| formula | space group | case | method | result | expt. |
|---|---|---|---|---|---|
| In$_2$Te$_3$ | P2/m | - | r2SCAN+rVV10 | V/N 36 Å³/atom | In2Te3 (F-43m): volume 35.18 Å³/atom (diffraction) |
| Rh$_5$NiMg$_2$Si$_2$ | P4/mbm | double counting: fixed, bands: r2scan, kelvin: 600 | r2SCAN+DMFT at 600 K with a fixed double counting, paramagnetic | band gap of the paramagnetic state from DMFT 0.0 eV; largest PM-state long-lived site magnetic moment along one axis calculated with DMFT 0.60 Bohr magnetons; largest single-axis instantaneous local moment from dynamical mean-field theory 1.09 Bohr magnetons | - |
| VTiCa$_2$N$_4$ | P4mm | - | r²SCAN | ΔH$_f$ -1.4 eV atom⁻¹ | - |
| Na$_3$K$_2$B$_3$ | P-4m2 | - | r²SCAN | ΔH$_f$ 0.0 eV atom⁻¹ | - |
| CrFe$_2$NaOF$_8$ (110) | Pnma | - | r2SCAN+U | surface energy γ 0.7 J m⁻² | - |
| SnAlO$_2$ | P1 | - | r2SCAN+rVV10 | density 5.40 g/cm^3; E$_{hull}$ (compound itself excluded from the hull) 55 meV atom⁻¹; E$_{coh}$ 5.64 eV atom⁻¹; electronic density of states at the Fermi level N(E$_F$) 0.04 per eV per atom | - |
| Ag2InAs | P21 | - | r2SCAN+rVV10 | density 7.51 g/cm^3; E$_{hull}$ (compound itself excluded from the hull) 59 meV atom⁻¹; E$_{coh}$ 3.13 eV atom⁻¹; electronic density of states at the Fermi level N(E$_F$) 0.17 per eV per atom | - |
| Sn$_3$Bi$_2$Se$_3$ | Pm-3m | - | r2SCAN+rVV10 | V/N 28 Å³/atom | - |